DFT results

monoclinic MgZnGa (space group No. 12)
functional: DFT-r2SCAN
volume per atom: 17 A^3/atom

orthorhombic CaAuSn (space group No. 62)
functional: DFT-r2SCAN
volume per atom: 24 A^3/atom
measured: volume 23.54 Å³/atom (diffraction)

Ca3RhAl3Si2 (space group P-62m)
functional: DFT-r2SCAN
volume per atom: 20 A^3/atom

tetragonal Mg3RhAu2 (space group No. 123)
functional: DFT-r2SCAN
volume per atom: 17 A^3/atom

monoclinic Li3SmY2Se6 (space group No. 12)
functional: DFT-r2SCAN
volume per atom: 24 A^3/atom

Mn3Cr2Ge3O12 garnet
functional: r2SCAN+U
volume per atom: 11 A^3/atom
measured: volume 10.80 Å³/atom (293 K, diffraction)

rhombohedral Y3Pd2Al7 (space group No. 166)
functional: DFT-r2SCAN
volume per atom: 19 A^3/atom

trigonal Eu3Ir2H12 (space group No. 164)
functional: DFT-r2SCAN
volume per atom: 11 A^3/atom

LaCu6 (space group Pnma)
functional: DFT-r2SCAN
volume per atom: 15 A^3/atom
measured: volume 15.47 Å³/atom (diffraction)

La2Tc2O9 (space group P-1)
functional: DFT-r2SCAN
volume per atom: 13 A^3/atom

Ca3Cd3PdO8 (space group R-3m)
functional: DFT-r2SCAN
volume per atom: 14 A^3/atom

monoclinic C10H16CuIN4Se2 (space group No. 15)
functional: r2SCAN+rVV10
volume per atom: 12 A^3/atom

Y3Rh4 (space group R-3)
functional: DFT-r2SCAN
volume per atom: 19 A^3/atom

orthorhombic Ba2RhO5 (space group No. 62)
functional: DFT-r2SCAN
volume per atom: 15 A^3/atom

Ca4ScTa3N8 (space group R-3m)
functional: DFT-r2SCAN
volume per atom: 12 A^3/atom

orthorhombic Na3Ba7Pt2 (space group No. 65)
functional: DFT-r2SCAN
volume per atom: 51 A^3/atom